Simulation summary

At the PBEsol level, Sb4AlNAs4 (I-4) (+1% uniaxial strain along [110]) (remark: without LO-TO splitting) shows a maximum zone-center phonon frequency (no LO-TO splitting) of 383 1/cm. According to SG4, monoclinic ordered Rb0.5K0.5Se3 (C2/m) has a DOS near EF (about ±0.2 eV) of 0.839 states/eV per atom. According to LDA, cubic intermetallic CuIn2 (Fm-3m) has a DOS near EF (about ±0.4 eV) of 0.312 states/eV per atom. According to r2SCAN+rVV10, rhombohedral francium osmium fluoride FrOsF6 (R-3m) has a total magnetic moment per atom of 0.38 Bohr magnetons per atom. According to HSE06, tetragonal intermetallic CaHfPt2Sn (I-4m2) (on the lattice of CaTiPt2Sn) has a minimum optical phonon frequency ω_min at the Γ point (imaginary modes negative) of 88.13 1/cm. At the HSE06 level, orthorhombic intermetallic NbGa (Cmcm) shows a DOS near EF (about ±0.2 eV) of 0.192 states/eV per atom and an average vF of 5.006 10⁵ m/s. According to PBEsol, HfCoP (P-6m2) has a single-crystal elastic constant C13 of 139.6 GPa, a single-crystal elastic constant C33 of 223.3 GPa, a single-crystal elastic constant C44 of 103.9 GPa, a VRH Poisson's ratio of 0.311, a vL (polycrystal) of 5.464 km/s and a S-wave velocity of the polycrystalline material of 2.862 km/s. According to HSE06, tetragonal intermetallic MoCuNi2 (I-4m2) has a DOS near EF (about ±0.2 eV) of 0.593 states/eV per atom and an average vF of 3.658 10⁵ m/s. According to PBEsol, monoclinic intermetallic Ta5Rh (C2/m) (remark: without LO-TO splitting) has a maximum zone-center phonon frequency (no LO-TO splitting) of 192 1/cm. According to r2SCAN, tetragonal Ba2OTe (P4/nmm) has a K0 of 38 GPa. At the SevenNet-l3i5 (machine-learned potential) level, tetragonal lead tin selenide PbSnSe2 (P4/mmm) (remark: without LO-TO splitting) shows a maximum zone-center phonon frequency (no LO-TO splitting) of 93 1/cm. At the PET-OMat-S (machine-learned potential) level, rock-salt gallium telluride (Fm-3m) (-3% uniaxial strain along [111]) shows an atomic volume of 25.6 Å^3/atom. In experiments on unstrained GaTe (C2/m), the volume is 29.94 Å³/atom (diffraction).